Simulation summary

At the r2SCAN meta-GGA level, elpasolite Cs2NaScCl6 (remark: doubtful: the result may have an error that comes from the set-up or the analysis) shows an effective mass of electrons of 3.18 m₀.
At the HSE06 hybrid DFT level, Ge3SbO4F3 (space group R3) shows a computed lowest direct bandgap of 4.325 eV.
According to r2SCAN meta-GGA, LaCdPS (space group R-3m) (+1.8% shear strain between [0001] and [1-100]) has a computed E_g of 0.96 eV.
According to OFR2, InB3N3Sb (space group Cm) (remark: doubtful: it includes the strain energy of another functional's geometry) has a formation energy per atom of -0.76 eV atom⁻¹.
At the r2SCAN meta-GGA level, BaMg2Si2O7 (space group C2/c) shows a lowest q = 0 optical phonon frequency ν_opt (minus sign if imaginary) of 53.45 cm⁻¹, a mean clamped-ion dielectric constant of 2.743 and a long-wavelength refractive index n_∞ averaged over polarisation directions of 1.656.
At the GGA-PBEsol level, Cd4ZnO5 (space group I4) shows a computed E_g of 0.00 eV. When Cd0.8Zn0.2O (alloy, Fm-3m) is measured, the optical gap is 2.52 eV (film, Optical gap).
According to GGA-PBEsol, C4H3OsO4P (space group Cc) (remark: doubtful) has an effective mass of electrons of 3.93 m₀.
According to r2SCAN meta-GGA, LaPdAuSn2 (space group P4/nmm) has a formation energy per atom of -0.80 eV atom⁻¹.